## SbSeCl in C2/m, #12, +2% isotropic strain within the (100) plane
HSE06+D3 results
mean atomic volume: 28.9 Å³/atom

## Nb2Mo5W in I4/mmm, #139
GGA-PBEsol results
average DOS within approximately ±0.4 eV of the Fermi level: 0.520 states/eV per atom
arithmetic mean of the Voigt and Reuss shear moduli: 113.9 GPa
VRH Young's modulus: 298.2 GPa
ω_max(Γ) of the simulation cell: 277.7 cm^-1
energy relative to the composition-weighted average of NbW3 and NbMo3 in their P4/mmm forms: -11.16 meV atom⁻¹
νH: 0.309

## Cd5SeTe4 in R3m, #160
HSE results
calculated Eg (direct): 1.234 eV
expt.: Cd5SeTe4 (alloy, F-43m): band gap = 1.43 eV (photoluminescence)

## Rb4Au4SeS3 in Imm2, #44
r²SCAN results
density: 5.840 g/cm3
average nearest-neighbor distance: 2.689 Å
lattice parameter a: 6.693 Å
b: 13.51 Å
lattice constant c: 8.204 Å
average distance between Se and its 2 nearest neighbours: 2.436 Å

## SrCu2Ga in R-3m, #166
DFT-LDA results
remark: doubtful: it includes the strain energy of another functional's geometry
ΔEf: -0.24 eV/atom

## HfSnO4 in Pmn2_1, #31
GGA-PBEsol results
mean atomic volume: 10.1 Å³/atom

## CsZnTlF4 in I4mm, +2% uniaxial strain along [001]
r²SCAN+SOC results
calculated Eg: 4.44 eV

## Cs2SrCdCl6 in Fm-3m, #225
LC-ωPBE results
calculated Eg (direct): 11.27 eV

## RuRh2Al3 in P4/mmm, #123
GGA-PBEsol results
mean atomic volume: 13.1 Å³/atom

## Al2PAs in Pmc2_1, #26, under uniaxial strain of +1.5% in the [100] direction, other dimensions fixed
DFT-LDA results
calculated Eg (direct): 1.554 eV

## Zr2PdSi2 in Immm
MACE-MPA-0 (machine-learned potential) results
arithmetic mean of the Voigt and Reuss shear moduli: 84.72 GPa
VRH Young's modulus: 212.5 GPa
νH: 0.254
polycrystalline longitudinal sound velocity: 6.166 km s⁻¹
transverse sound velocity vt of the polycrystalline aggregate: 3.540 km s⁻¹
ΘD (elastic): 455.7 K

## Ga7P5Sb2 in R3m, #160
HSE results
calculated Eg (direct): 0.532 eV
hole effective mass (harmonic mean over directions): 0.191 m_0